DFT results

Q: What does r2SCAN give for FeSi-type rhenium monosilicide?
A: The cell volume per atom is 13.6 Å3/atom.
In the lab, it shows a volume of 13.61 Å³/atom (diffraction).